First-principles data

trigonal RaMgAsH [P3m1] | PET-MAD-S 1.6 (machine-learned potential) (remark: without LO-TO splitting) | ω_max(Γ): 1021 cm⁻¹
rhombohedral SrCaF2 [R-3m] | DFT-LDA (remark: without LO-TO splitting) | ω_max(Γ): 336 cm⁻¹
α-cristobalite SiO2 [P41212], +0.5% biaxial strain in the (001) plane | r2SCAN meta-GGA (remark: without LO-TO splitting) | ω_max(Γ): 1205 cm⁻¹; vs measured: unstrained SiO2 (P41212): highest zone-centre phonon = 1196 cm⁻¹ (powder, infrared spectroscopy)
tetragonal YScAu [I4mm] | DFT (PBEsol) (remark: without LO-TO splitting) | ω_max(Γ): 173 cm⁻¹
hexagonal Zr5Zn [P-62m], shear strain of +1.5% between the [1-100] and [11-20] directions | MACE-MPA-0 (machine-learned potential) (remark: without LO-TO splitting) | ω_max(Γ): 153 cm⁻¹
monoclinic Hg3Zn3Se4Te2 [Cm], at a pressure of 0.5 GPa | DFT (PBEsol) (remark: without LO-TO splitting) | ω_max(Γ): 211 cm⁻¹
LaGa2AlSb4 [C2/m] | MACE-MPA-0 (machine-learned potential) (remark: without LO-TO splitting) | ω_max(Γ): 188 cm⁻¹
monoclinic AsSeCl [C2/m], at a pressure of 3 GPa | DFT-LDA (remark: without LO-TO splitting) | ω_max(Γ): 296 cm⁻¹
rhombohedral Sc4Au3In [R-3m], at a pressure of 4.5 GPa | DFT (PBEsol) (remark: without LO-TO splitting) | ω_max(Γ): 236 cm⁻¹
GaB2P2Sb [P3m1], at 5 GPa | DFT (PBEsol) (remark: without LO-TO splitting) | ω_max(Γ): 748 cm⁻¹
gamma′-tetranickel nitride | CHGNet 0.3.0 (machine-learned potential) (remark: without LO-TO splitting) | ω_max(Γ): 363 cm⁻¹
1T-silicon ditelluride | DFT-LDA (remark: without LO-TO splitting) | ω_max(Γ): 297 cm⁻¹
monoclinic K4AuHCl2 [P2/m] | r2SCAN+D3(BJ)-ATM (remark: without LO-TO splitting) | ω_max(Γ): 468 cm⁻¹
trigonal In2AlP2Sb [P3m1] | DFT (PBEsol) (remark: without LO-TO splitting) | ω_max(Γ): 340 cm⁻¹
rock-salt PbTe [Fm-3m], +2.4% uniaxial strain along [111] | r2SCAN meta-GGA (remark: without LO-TO splitting) | ω_max(Γ): 21 cm⁻¹; vs measured: unstrained PbTe (Fm-3m): highest zone-centre phonon = 31.7 cm⁻¹ (a transverse optical mode, at 300 K)
rhombohedral Ag3AuTe2 [R32] | DFT (PBEsol) (remark: without LO-TO splitting) | ω_max(Γ): 198 cm⁻¹
trigonal ZrSnS2Te2 [P3m1] | HSE06+D3(BJ) (remark: without LO-TO splitting) | ω_max(Γ): 319 cm⁻¹
cubic CdZn3Te4 [P-43m] | PET-OMat-S (machine-learned potential) (remark: without LO-TO splitting) | ω_max(Γ): 165 cm⁻¹
triclinic Al3GaO4 [P1] | DFT (PBEsol) (remark: without LO-TO splitting) | ω_max(Γ): 732 cm⁻¹
KB3S5 [P1], +2.4% uniaxial strain along [010] | MACE-MPA-0 (machine-learned potential) (remark: without LO-TO splitting) | ω_max(Γ): 844 cm⁻¹
Nb3CrC4 [Pm-3m] | PET-OMat-S (machine-learned potential) (remark: without LO-TO splitting) | ω_max(Γ): 572 cm⁻¹
Nb4GaSi [I422] | DFT (PBEsol) (remark: without LO-TO splitting) | ω_max(Γ): 387 cm⁻¹
trigonal cesium hexafluorohafnate [P-3m1] | r2SCAN+D3(BJ)-ATM (remark: without LO-TO splitting) | ω_max(Γ): 585 cm⁻¹
trigonal Ti2Mo2S5Te3 [P3m1], +2.25% uniaxial deformation along [1-100], cell otherwise fixed | rVV10 (remark: without LO-TO splitting) | ω_max(Γ): 397 cm⁻¹